First-principles data

PBEsol predicts that L12 PdCu3 in Pm-3m, cubic has a D(E) averaged from about 0.2 eV below to about 0.2 eV above EF of 0.378 states/eV per atom and a mean Fermi speed of 6.927 10⁵ m/s. SCAN predicts that Pb5C3Ge2 in P3m1, trigonal has a D(E) averaged from about 0.2 eV below to about 0.2 eV above EF of 0.208 states/eV per atom. PBE predicts that CaOsO2Se in P4/mmm (at 6 GPa) (remark: doubtful) has a D(E) averaged from about 0.2 eV below to about 0.2 eV above EF of 0.435 states/eV per atom. PBEsol predicts that MgY2C2 in P-6m2, hexagonal (on the lattice of MgSc2C2) has a D(E) averaged from about 0.2 eV below to about 0.2 eV above EF of 0.058 states/eV per atom. PBEsol predicts that LuVO3 in Pm-3m, cubic has a D(E) averaged from about 0.2 eV below to about 0.2 eV above EF of 0.529 states/eV per atom and a spin polarisation near the Fermi level of 20.10 %. r2SCAN+SOC predicts that RuPt in P-6m2 (+3% biaxial strain in the (11-20) plane) has a D(E) averaged from about 0.2 eV below to about 0.2 eV above EF of 1.426 states/eV per atom and a mean Fermi speed of 3.354 10⁵ m/s. PBE predicts that Co2PdNi2 in R-3m, rhombohedral (+2% biaxial strain in the (0001) plane, other dimensions held) has a D(E) averaged from about 0.2 eV below to about 0.2 eV above EF of 1.290 states/eV per atom, a spin polarisation near the Fermi level of -75.44 % and a largest local spin magnetic moment μ_spin of 1.821 μB. PBEsol gives B2 nickel monoaluminide in Pm-3m, cubic a D(E) averaged from about 0.2 eV below to about 0.2 eV above EF of 0.419 states/eV per atom, a mean Fermi speed of 7.262 10⁵ m/s, an arithmetic mean of the Voigt and Reuss shear moduli of 78.31 GPa, a modulus of elasticity (Hill average) of 203.7 GPa, a C11 of 219.7 GPa and a C12 of 145.9 GPa. Experiment gives it a shear modulus of 71.5 GPa (polycrystal, 295 K), a Young's modulus of 188 GPa (B2, polycrystal, 298 K, stoichiometric), a C11 of 204.6 GPa (single crystal) and a C12 of 143 GPa (B2, single crystal, 298 K). r2SCAN predicts that TiW2NbC4 in Pmm2, orthorhombic (at 10 GPa) has a D(E) averaged from about 0.2 eV below to about 0.2 eV above EF of 0.532 states/eV per atom. PBE gives Au4PbBi in F-43m, cubic a D(E) averaged from about 0.2 eV below to about 0.2 eV above EF of 0.360 states/eV per atom. PBE predicts that a 2D form of HfVSe2Te2 has a D(E) averaged from about 0.2 eV below to about 0.2 eV above EF of 0.519 states/eV per atom, a spin polarisation near the Fermi level of 70.64 % and a largest local spin magnetic moment μ_spin of 1.397 μB. PBE predicts that Mn2STe in P3m1 (remark: not the ground state) has a D(E) averaged from about 0.2 eV below to about 0.2 eV above EF of 0.462 states/eV per atom, a mean Fermi speed of 1.535 10⁵ m/s, a spin polarisation near the Fermi level of -53.69 % and a largest local spin magnetic moment μ_spin of 4.371 μB.